{"compound": "Sr2FeCuO6", "space_group": "Fm-3m", "method": "PET-OMat-S (machine-learned potential)", "remark": "without LO-TO splitting", "highest-frequency Γ mode without LO–TO splitting [cm⁻¹]": 517}
{"compound": "Li₂ClF", "space_group": "P4/mmm", "method": "PBE0@PBE", "theoretical minimum direct band gap [eV]": 8.679}
{"compound": "SnTiSr₂O₆", "space_group": "I4/m", "system": "+3% uniaxial strain along [001]", "method": "PBE", "cell parameter a [Å]": 5.606, "cell parameter along the c axis [Å]": 8.361, "mass density [g/cc]": 5.534, "nearest-neighbor distance averaged over all atoms [Å]": 2.126, "shortest Sr nearest-neighbour distance [Å]": 2.643, "maximum first-shell Sr–neighbour separation r_max [Å]": 3.143}
{"compound": "In2TeS", "space_group": "P21/m", "method": "HSEsol", "remark": "doubtful: it includes the strain energy of another functional's geometry", "energy per atom referenced to the Fmmm atomic arrangement [meV atom⁻¹]": -14.41}
{"compound": "MoW₆", "space_group": "Fmmm", "method": "PET-OMat-S (machine-learned potential)", "bulk modulus B [GPa]": 287}
{"compound": "Zn₃CaO₄", "space_group": "Amm2", "method": "PBE", "remark": "without LO-TO splitting", "highest-frequency Γ mode without LO–TO splitting [cm⁻¹]": 562}
{"compound": "α-quartz SiO₂", "method": "PBE", "elastic tensor component C33 [GPa]": 99.62, "elastic tensor component C44 [GPa]": 58.08, "ν_VRH": 0.073, "longitudinal wave speed cL in a polycrystal [km s⁻¹]": 6.112, "polycrystalline transverse sound velocity [km s⁻¹]": 4.149, "θD from the mean sound velocity [K]": 573.0, "experiment": "C33 = 107 GPa (quartz, single crystal), C44 = 58.2 GPa (quartz, trigonal, single crystal, 298 K), Poisson's ratio = 0.08 (quartz, isotropic mean value for mineral), longitudinal speed of sound = 5970 m/s (quartz, mean over crystal orientations), transverse speed of sound = 4.09 km/s (295 K, Voigt-Reuss-Hill average of measured elastic constants), Debye temperature = 570 K (quartz, 298 K, from elastic constants, from room-temperature elastic constants)"}
{"compound": "wurtzite ZnS", "space_group": "P6₃mc", "system": "+3% uniaxial strain along [1-100], other dimensions held", "method": "PBE", "static εr": 10, "experiment": "unstrained ZnS (phase not stated): static permittivity = 8.4 (low frequency)"}
{"compound": "ZnSn₃O₄", "space_group": "R3m", "system": "at 2 GPa", "method": "LDA", "hole effective mass (harmonic mean over directions) [m₀]": 1.161}
{"compound": "ZrSi4C5", "space_group": "R3m", "method": "PBE", "E_f [eV per atom]": -0.1}
{"compound": "Hf₃N₂O₃", "space_group": "Cmcm", "system": "-2.25% uniaxial strain along [100], other dimensions held", "method": "PBEsol", "remark": "doubtful", "energy relative to the unstrained structure [meV atom⁻¹]": 7.520}
{"compound": "AsI₃", "space_group": "R3̄", "system": "at 0.5 GPa", "method": "r²SCAN+D3(BJ)", "electron effective mass [m₀]": 0.56}